DFT results

PBE gives MnMg₃Te₄ in No. 115 (+0.75% (001) biaxial strain) a V/N of 33.7 A^3/atom. SevenNet-0 (machine-learned potential) gives NiPtPdRu in No. 47 a V/N of 14.0 A^3/atom. PBE predicts that BiMg₂ in No. 191 has a V/N of 26.4 A^3/atom. PET-OMat-S (machine-learned potential) gives Ni₂SrAs₂ in No. 129 a V/N of 17.5 A^3/atom. PBEsol predicts that TaNbW2Al12 in Pmmm has a V/N of 15.3 A^3/atom. In experiments on Na2CdPb (F-43m), the volume is 25.22 Å³/atom (diffraction). PET-MAD-S 1.6 (machine-learned potential) predicts that Na2CdPb in F-43m has a V/N of 24.9 A^3/atom. PBE gives FeReAs in No. 189 a V/N of 13.2 A^3/atom. LDA predicts that ordered Cd₀.₅Zn₀.₅S in No. 46 has a V/N of 21.4 A^3/atom.